MnNiPdSe6 (space group P312); rev-vdW-DF2 (remark: not the ground state); volume: 19.3 Å³/atom
Sc<sub>6</sub>Sn<sub>2</sub>C (space group Fm-3m); r²SCAN; energy of formation: -0.71 eV/atom
SrCrF<sub>6</sub> (space group P312); HISS (remark: doubtful); mean electron mass: 7.36 m_e
MgCdS<sub>2</sub> (space group R-3m); SevenNet-0 (machine-learned potential); energy of formation: -0.78 eV/atom
CuInSSe (space group I212121); HSE06; calculated band gap: 1.08 eV; vs observed: CuInSSe (alloy, I-42d): band gap = 1.2 eV
MgVGe (space group P4/nmm), P = 2 GPa; WC; calculated band gap: 0.00 eV
Au<sub>3</sub>Ag<sub>2</sub> (space group C2/m), P = 8 GPa; PBEsol; density of states within about 0.2 eV of the Fermi level: 0.260 states/eV per atom
BaPt<sub>2</sub>Cu<sub>4</sub> (space group I4/mmm); HSE06; density of states within about 0.2 eV of the Fermi level: 0.302 states/eV per atom; shear modulus (Hill average): 37.42 GPa; Young's modulus (Hill average): 100.7 GPa; elastic constant C11: 147.4 GPa; elastic constant C12: 107.1 GPa; elastic constant C13: 63.45 GPa
CsRbAl<sub>2</sub>S<sub>4</sub> (space group C2), -3% uniaxial strain parallel to [010]; r²SCAN; static permittivity: 7.4
Ti<sub>3</sub>S<sub>3</sub>Se<sub>2</sub>Te (space group P3m1); rVV10; density of states within about 0.2 eV of the Fermi level: 0.366 states/eV per atom; shear modulus (Hill average): 22.24 GPa; Young's modulus (Hill average): 55.92 GPa; elastic constant C11: 108.7 GPa; elastic constant C12: 27.84 GPa; elastic constant C13: 15.18 GPa
YZn<sub>2</sub>Ga<sub>2</sub> (space group I4/mmm), P = 4.5 GPa; LDA; density of states within about 0.2 eV of the Fermi level: 0.202 states/eV per atom
LaPt<sub>2</sub>Al<sub>2</sub>B (space group P4/mmm); r²SCAN; density of states within about 0.2 eV of the Fermi level: 0.541 states/eV per atom; Drude plasma energy (mean over directions): 4.602 eV; Drude plasma energy (in the basal plane): 5.178 eV; Drude plasma energy (along c): 3.149 eV; resistivity times mean free path, ρλ (mean over directions): 13.38 10⁻¹⁶ Ω m²; resistivity times mean free path, ρλ (in the basal plane): 10.94 10⁻¹⁶ Ω m²
W<sub>2</sub>ZnSi<sub>3</sub> (space group P4mm); PET-OMat-S (machine-learned potential); shear modulus (Hill average): 96.44 GPa; Young's modulus (Hill average): 245.5 GPa; elastic constant C11: 251.4 GPa; elastic constant C12: 187.0 GPa; elastic constant C13: 110.2 GPa; elastic constant C33: 305.4 GPa
Hf<sub>3</sub>ZrN<sub>3</sub> (space group R3m); SevenNet-0 (machine-learned potential) (remark: without LO-TO splitting); top optical phonon: 481 cm-1
ZnLiNaSe₂ (space group #156); HSE06; calculated band gap: 2.24 eV
Zr<sub>2</sub>MoTiSi<sub>4</sub> (space group Pm); LDA; density of states within about 0.2 eV of the Fermi level: 0.587 states/eV per atom
1T-HfSe<sub>2</sub>, +0.8% uniaxial strain parallel to [1-100]; rVV10; calculated smallest direct gap: 1.295 eV; vs observed: unstrained HfSe2 (1T, P-3m1): smallest direct gap = 2.02 eV (reflectivity)
orthorhombic InS; LDA; calculated smallest direct gap: 1.393 eV; vs observed: smallest direct gap = 2.58 eV (orthorhombic, single crystal, 10 K, optical absorption)
HfNb<sub>3</sub> (space group P4/mmm); PET-OMAD-S (machine-learned potential); volume: 18.3 Å³/atom
Mg4Au4AlGa3 (space group P-43m); HSE06; calculated band gap: 0.00 eV
CaTeF6 (space group C2/m); PBEsol; static permittivity: 6.7
Zn<sub>2</sub>Cd<sub>2</sub>SSe<sub>2</sub>Te (space group P1); PBEsol; energy of formation: -0.57 eV/atom
Hf<sub>2</sub>V<sub>2</sub>C<sub>3</sub>N (space group Pmmm); PBEsol; elastic Debye temperature: 654.6 K
SnGeSi (space group Imm2); r²SCAN; energy of formation: 0.09 eV/atom